Computed values

With Boltzmann equation in r2SCAN, we obtain for ordered CuInTe0.5S1.5 in C2 a relative coherence contribution to the lattice thermal conductivity at room temperature (r2SCAN) of 1.51 %, a κL anisotropy (max/min) at room temperature from the r²SCAN phonon BTE of 1.11, a lattice thermal conductivity along the least conductive direction at room temperature (BTE, r2SCAN) of 5.93 W m⁻¹ K⁻¹, a mean fractional phonon linewidth ⟨Γ/ω⟩ at room temperature from r²SCAN of 2.5 % and a Tr(κL)/3 at room temperature from DFT (r2SCAN) and the Boltzmann transport equation of 6.26 W m⁻¹ K⁻¹.
Calculations on Y6As5 in C2/m with r²SCAN yield a magnetization M of 0.00 μ_B/atom.
With r²SCAN, we obtain for ordered Ba0.2Sr0.8 in R-3m a D_calc of 2.74 g/cm^3, a cohesion energy of 1.85 eV/atom and a Fermi-level density of states of 1.00 per eV per atom.
Calculations on RhRaP(100) surface in P2_13 with r²SCAN yield a WF of 2.25 eV.
With PBE0, we obtain for In2SiO5 in Pnnm (remark: without LO-TO splitting) a highest Γ-point phonon frequency of 1004 cm⁻¹.
Calculations on RbSb in P2_12_12_1 (temperature: 600, carriers: holes, doping: 19) with AMSET, without screening, in r2SCAN with spin-orbit coupling yield an AMSET-calculated hole mobility μh at 600 K of 2 cm2/V·s, an AMSET-predicted Seebeck coefficient α at nh = 10¹⁹ cm⁻³ and T = 600 K of 465 μV/K and a (S²σ)_max for hole doping (AMSET, T = 600 K) of 3.8 μW/(cm K²).
Calculations on Sc2Ge2O7 in Fd-3m with r2SCAN0 yield a formation energy from the elements of -2.84 eV/atom.
Calculations on In3TeSe3 in C2/m with HSE06 yield a computed Eg of 1.05 eV.
With r²SCAN, we obtain for Ga3Mg3Li(021) surface in Cmcm (remark: perhaps lowered by a distortion) a surface energy σ of 0.69 J/m2.
Calculations on SbAs3Te6 in P2_1/m with r2SCAN's bands fitted to HSE06's (with spin-orbit coupling) yield a bandgap of the input band structure (HSE06 with SOC) of 0.54 eV.
Calculations on calcium copper selenite (CaCu(SeO3)2) in C2/c (temperature: 300) with HSE06 yield a proportion of heat-carrying phonon scattering due to 4-phonon interactions at room temperature (Peierls-Boltzmann equation, HSE06 hybrid functional) of 9.2 % and a HSE06 BTE mean free path Λ50 at 50% thermal conductivity accumulation at room temperature of 9.9 nm.
Calculations on BaPbB2O6(10-14) surface in R-3 with r²SCAN yield a surface energy σ of 0.61 J/m2.
Calculations on SrSbBr in P21/m with r2SCAN+rVV10 yield a modulus of elasticity in shear of 26 GPa and a Young's modulus E of 65 GPa.
With r²SCAN, we obtain for YO in R-3m a phonon-limited resistivity at room temperature along the most conductive direction (r2SCAN, with any spin-orbit correction) of 28.41 μΩ·cm.
With HSE06 with spin-orbit coupling where it matters, over all directions, we obtain for HgAg2GeTe3S in Cm an average electron effective mass of 0.16 m0.
With Boltzmann equation in the hybrid HSE06, we obtain for Cu2AgPS4 in Pmn2_1 (temperature: 300) a mean phonon thermal conductivity at room temperature from Boltzmann transport with the HSE06 hybrid functional of 1.14 W m⁻¹ K⁻¹, a smallest principal value of the HSE06 BTE lattice thermal conductivity tensor at room temperature of 1.07 W m⁻¹ K⁻¹, a ratio of maximum to minimum directional lattice thermal conductivity at room temperature from the Boltzmann transport equation with HSE06 of 1.10 and an average fractional linewidth Γ/ω at room temperature from the HSE06 phonon BTE of 5.45 %.
With r2SCAN+rVV10, we obtain for Ni3Zr3Sb4 in I-43d a modulus of elasticity in shear of 72 GPa and a Young's modulus E of 184 GPa.
With r2SCAN+U, we obtain for InCuBaF7 in C2/c a bulk modulus K of 54 GPa.
With r2SCAN+rVV10, we obtain for the (213) surface of RbTl2Sn2 in I4/mmm a WF of 3.53 eV.
With Slack's formula on r2SCAN's elastic constants, we obtain for AlGa2AsSe3 in Cm a κ_lat at room temperature from Slack's equation of 5.8 W m⁻¹ K⁻¹.
With r²SCAN, we obtain for HfSnO4 in P2/c a D_calc of 8.27 g/cm^3, an E_compound − E_competing phases of 29 meV atom⁻¹ and a cohesion energy of 6.30 eV/atom.
Calculations on SbS2(001) surface in C2/m with r2SCAN+rVV10 yield a surface energy σ of 0.21 J/m2.
Calculations on BaCo2(PO4)2·H2O in C2 with r2SCAN+U (remark: without LO-TO splitting) yield a highest Γ-point phonon frequency of 3671 cm⁻¹.
Calculations on Ca4K2Si8O21 in P-1 with r²SCAN yield a volume per atom of 13.7 Å³ per atom. Experiment gives it a volume of 13.75 Å³/atom (298 K, diffraction).